Task: estimate the r²SCAN+U result for triclinic Li$_{5}$V$_{3}$Te$_{7}$O$_{30}$ (P1, #1).
Answer: volume 11.9 A^3/atom

Q: What does DFT-PBE give for hexagonal Mn$_{5}$Ge$_{3}$C (P6$_{3}$/mcm, #193)?
A: The volume is 12.2 A^3/atom.

Q: What does DFT (r2SCAN) give for monoclinic NaTlCl$_{4}$ (sodium thallium chloride) (P2$_{1}$/c, #14)?
A: The calculated density is 3.78 g/cm³, the formation energy ΔE$_{cp}$ relative to the most competing phases is 13 meV per atom and the crystal binding energy relative to isolated atoms is 2.67 eV/atom.

Task: estimate the r²SCAN linear response, Monte Carlo result for hematite (Fe$_{2}$O$_{3}$) (transition: Néel).
Answer: AFM transition temperature T_N from linear-response J$_{ij}$ 1040 K
Experimentally, it has a Néel temperature of 960 K (α, canted antiferromagnet).

Q: What does derived from the RPA on formation and cohesion (on PBEsol's orbitals) give for cubic Li$_{3}$In intermetallic (Fm$\bar{3}$m, #225)?
A: The RPA formation energy per Li atom is -0.32 eV.

Q: What does DFT (r2SCAN) give for hexagonal Y$_{2}$NbBe$_{4}$S (yttrium niobium beryllium sulfide) (P$\bar{6}$m2, #187)?
A: The calculated density is 4.41 g/cm³, the formation energy ΔE$_{cp}$ relative to the most competing phases is 43 meV per atom, the crystal binding energy relative to isolated atoms is 4.79 eV/atom and the DOS at E$_{F}$ is 0.27 per eV per atom.

Task: estimate the r²SCAN+rVV10 result for SrPdF4 (I4/mcm).
Answer: volume 14.9 A^3/atom

Task: estimate the DFT (r2SCAN) result for CaReSiO5 (C2/c).
Answer: calculated density 5.78 g/cm³ and crystal binding energy relative to isolated atoms 6.15 eV/atom

Task: estimate the PBEsol+DMFT at 600 K with a fixed double counting result for orthorhombic Hf$_{2}$FeSi$_{2}$ (hafnium iron silicide) (Immm, #71) (double counting: fixed, kelvin: 600).
Answer: relative DMFT spectral weight of the magnetic ions at the poorer gap edge (taken as 0 for no gap or a gap set by a wide band) 0.0 % and mean persistent Fe moment (DMFT) 0.5 μ_B

Task: estimate the hybrid DFT (HSE06) result for monoclinic HfTa$_{2}$O$_{7}$ (hafnium tantalum oxide) (P2$_{1}$, #4) (spin-restricted).
Answer: formation energy per atom -3.13 eV/atom

Q: What does DFT-PBE give for chalcopyrite AgGaSe$_{2}$ (I$\bar{4}$2d, #122)?
A: The volume is 25.7 A^3/atom.
When it is measured, the volume is 24.26 Å³/atom (diffraction).

Q: What does hybrid DFT (HSE06) give for trigonal Zn$_{3}$In$_{2}$S$_{6}$ (zinc indium sulfide) (P3m1, #156)?
A: The computed min. direct gap is 0.80 eV.
In the lab, Zn3In2S6 (P3m1) shows a band gap of 2.8 eV (optical absorption).

Q: What does r²SCAN+rVV10 give for triclinic Cs$_{6}$Ni$_{2}$O$_{7}$ (cesium nickel oxide) (P$\bar{1}$, #2)?
A: The formation energy per atom is -1.31 eV/atom.

Q: What does r²SCAN+U give for orthorhombic Cs$_{7}$Mn$_{2}$F$_{11}$ (cesium manganese fluoride) (Cmmm, #65)?
A: The formation energy ΔE$_{cp}$ relative to the most competing phases is 51 meV per atom.

Q: What does DFT (r2SCAN) give for tetragonal AgAl$_{5}$Se$_{8}$ (silver aluminum selenide) (P$\bar{4}$2m, #111)?
A: The formation energy per atom is -0.92 eV/atom.

Task: estimate the DFT (r2SCAN) result for cubic AgI (silver iodide) (Fm$\bar{3}$m, #225).
Answer: calculated density 6.78 g/cm³, formation energy ΔE$_{cp}$ relative to the most competing phases 40 meV per atom and crystal binding energy relative to isolated atoms 2.33 eV/atom
Experimentally, AgI (cubic) has a density of 5.67 g/cm³. Experimentally, AgI (phase not stated) has a cohesive energy of 453.23 kJ/mol, or 2.3487 eV per atom (enthalpy of atomisation at 298 K).